Simulation summary

At the DFT-LDA level, MgAl2O4 (Cmcm) (+2.25% uniaxial strain along [100], other dimensions held) shows a theoretical E_g of 4.99 eV.
According to HSE12s+SOC, LaAgZnAl2 (Imm2, orthorhombic) has a theoretical E_g of 0.00 eV.
According to HSE, ordered Ba0.5Sr0.5AgP0.5As0.5 (Imm2, orthorhombic) has a theoretical E_g of 0.68 eV.
At the r²SCAN level, Li2CrOF5 (Cm) shows a theoretical E_g of 2.03 eV.
According to optB88-vdW, LuMo5 (P4/mmm) (+1% uniaxial strain along [100]) has a theoretical E_g of 0.00 eV.
At the PBE0@PBE level, NaTaN2 (R-3m, rhombohedral) shows a theoretical E_g of 2.95 eV.
At the HSE level, BaSe3 (P-421m, tetragonal) shows a theoretical E_g of 1.93 eV. As measured, BaSe3 (P-421m) has a band gap of 1.6 eV (powder, optical absorption edge).
According to r²SCAN, HfPdZn4 (P6/mmm, hexagonal) has a theoretical E_g of 0.00 eV.